DFT results

At the v2-sregTM level, PtTe2 in Pnma shows a DOS within ~0.4 eV of EF of 0.397 states/eV per atom.
According to PBEsol, HgSrBaGe in No. 216 (on the lattice of BaSrHgSn) has a theoretical bandgap energy of 0.00 eV.
At the MVS level, SnInCu in No. 216 shows a DOS within ~0.2 eV of EF of 0.324 states/eV per atom and a mean magnitude of the group velocity on the Fermi surface of 11.62 10⁵ m/s.
At the HSE06 level, SnScBa2O6 in No. 123 (P4/mmm order with 67% unlike pairs) (remark: doubtful: it includes the strain energy of another functional's geometry) shows an energy difference ΔE with respect to the Fm-3m ordered configuration of 9.878 meV/atom.
At the LDA level, Mn2TiS6 in No. 12 (at 2 GPa) shows a DOS within ~0.2 eV of EF of 0.417 states/eV per atom, a spin polarisation in the vicinity of the Fermi level of -23.73 % and a largest single-site spin moment (m_max) of 2.548 μB.
According to mBJ, Bi3AgO6 in No. 10 (remark: doubtful) has a hole effective mass mh* harmonically averaged over directions of 2.834 m₀.
According to SevenNet-0 (machine-learned potential), NiPt5Fe6 in No. 71 (+2% biaxial strain in the (100) plane, other dimensions held) has a strain energy per atom of 10.41 meV/atom and an average in-plane stress (tensile positive) of 6.304 GPa.
In the lab, C8H6O4 (P-1) at ambient pressure shows a volume of 9.85 Å³/atom (298 K, diffraction). According to rVV10, C8H6O4 in No. 2 (at 4 GPa) has a mean atomic volume of 8.0 Å³/atom.
At the PBEsol level, Ni3PtFe3Mn in No. 44 (-1% biaxial strain in the (001) plane) shows a DOS within ~0.2 eV of EF of 1.001 states/eV per atom, a spin polarisation in the vicinity of the Fermi level of 13.88 %, a largest single-site spin moment (m_max) of 2.587 μB, a strain energy per atom of 2.049 meV/atom and an average in-plane stress (tensile positive) of -2.863 GPa.
According to PBEsol, KCsSF6 in No. 149 has an E_onset (α = 10 μm⁻¹) of 4.058 eV, an optical reflectivity at a wavelength of 589 nm of 6.402 %, an index of refraction at 589 nm of 1.677, a k (589 nm) of 0.000, an index of refraction at 193 nm of 1.965 and a k (193 nm) of 0.214.
According to v2-sregTM, FeNaSb2O6 in No. 146 (remark: not the ground state) has a magnetic moment per atom of 0.50 Bohr magnetons per atom.
According to SevenNet-0 (machine-learned potential), Zr2Lu2S7 in No. 227 (on the lattice of La2Zr2S7) has a bulk modulus B of 56 GPa.
According to PET-MAD-S 1.6 (machine-learned potential), GaRuMg in No. 38 has a bulk modulus B of 121 GPa.
At the LDA level, Zr2HfN in No. 36 (-3% biaxial strain in the (010) plane) shows a DOS within ~0.2 eV of EF of 0.681 states/eV per atom.
According to MACE-MPA-0 (machine-learned potential), CuCsF3 in No. 127 has a VRH shear modulus G of 16.15 GPa, a modulus of elasticity (Hill average) of 39.06 GPa, an elastic stiffness coefficient c11 of 35.92 GPa, an elastic stiffness coefficient c12 of 5.38 GPa, an elastic stiffness coefficient c13 of 11.82 GPa and an elastic stiffness coefficient c33 of 95.50 GPa.
According to HSE06, Sr5N2Se2 in C2/m has a mean atomic volume of 26.5 Å³/atom.
According to HLE17, C6FI2N3O6 in No. 5 has a theoretical smallest valence-to-conduction band gap at the same k-point of 2.174 eV.
According to BEEF-vdW, SnCoO3 in No. 148 (-1% uniaxial strain along [0001]) has a magnetic moment per atom of 0.60 Bohr magnetons per atom.
According to HSE06, YMnPtP2 in I-4m2 has a theoretical bandgap energy of 0.00 eV.
At the MS2 level, Mo2V7 in No. 12 shows a theoretical bandgap energy of 0.00 eV.
According to MS1, Ga3AlNiCe in No. 63 (on the lattice of CeNiAlSi3) has a theoretical bandgap energy of 0.00 eV.
At the HSE06+D3 level, GaIn3Se3S in No. 8 (+2% biaxial strain in the (100) plane, other dimensions held) shows an average distance from each atom to its closest neighbor of 2.548 Å, a minimum first-shell coordination distance d_min of Se of 2.479 Å and a maximum distance from Se to its first-shell neighbors of 2.673 Å.
According to LDA, LaAsO3 in R3m (remark: doubtful: it relaxed to a cell whose proportions differ from the given one's by over 8%) has a lowest zone-center optical phonon frequency (negative if imaginary) of 110.5 cm^-1, a mean clamped-ion dielectric constant of 3.609, a static refractive index n(0) averaged over directions of 1.900 and an optical birefringence (extraordinary minus ordinary) of -0.081.
At the r²SCAN level, Al7P6Sb in Cm (+1.5% uniaxial strain along [010], other dimensions held) shows a conduction-band effective mass of 0.33 m₀.
According to r²SCAN, Tl2MgSe4 in No. 111 has a theoretical smallest valence-to-conduction band gap at the same k-point of 0.598 eV.
At the HSE06+BSE level, SnGeIn2O5 in No. 156 shows a median of the energy distribution of optical transitions of 3.858 eV.
According to r²SCAN, Nb2SbO7F in No. 65 (+3% biaxial strain in the (001) plane, other dimensions held) has a theoretical bandgap energy of 1.52 eV.
According to r²SCAN, RuMo in No. 166 has a crystallographic density Dx of 11.17 g/cm^3, an average distance from each atom to its closest neighbor of 2.746 Å, a lattice constant a of 2.746 Å, a unit-cell parameter c of 13.45 Å and a Ru-site bond length averaged over the 12 nearest neighbours of 2.746 Å.
At the vdW-DF-C09 level, TaMoNiAl in F-43m (-0.75% uniaxial strain along [001]) shows a mean atomic volume of 14.5 Å³/atom.
According to r²SCAN, Cd3BeTe3S in No. 160 has a crystallographic density Dx of 5.426 g/cm^3, an average distance from each atom to its closest neighbor of 2.455 Å, a lattice constant a of 8.756 Å, a unit-cell parameter c of 10.52 Å and a Cd-site bond length averaged over the 4 nearest neighbours of 2.765 Å.
According to MACE-MPA-0 (machine-learned potential), MgRu3Ta8 in No. 123 has an elastic stiffness coefficient c44 of 84.86 GPa and a νH of 0.361.
According to r²SCAN, Sn2Co3 in No. 123 has a mean atomic volume of 14.6 Å³/atom.